Calculated properties

| crystal | space group | case | lab value | functional | remark | result |
|---|---|---|---|---|---|---|
| Sr2ZrTiO6 | P4/mmm | - | - | LDA | - | average volume per atom 12.7 Å³ per atom |
| w-BN | P63mc | -2.25% biaxial strain in the (0001) plane | unstrained BN (hexagonal, P63/mmc): highest zone-centre phonon 1370 cm⁻¹ (Lorentz oscillator parameters from literature infrared data) | PW91 | without LO-TO splitting | highest Γ-point phonon frequency 1148 cm-1 |
| Ru3Pt | Imm2 | +2.25% biaxial strain in the (001) plane, other dimensions held | - | PET-OMAD-S (machine-learned potential) | - | strain energy per atom 30.07 meV/atom; mean in-plane stress σ$_{∥}$ (positive = tensile) 14.79 GPa |
| Ta-W-Mo compound TaW$_{2}$Mo$_{2}$ | C2/m | under biaxial strain of -0.8% in the (001) plane | - | PBEsol | - | theoretical E$_{g}$ 0.00 eV |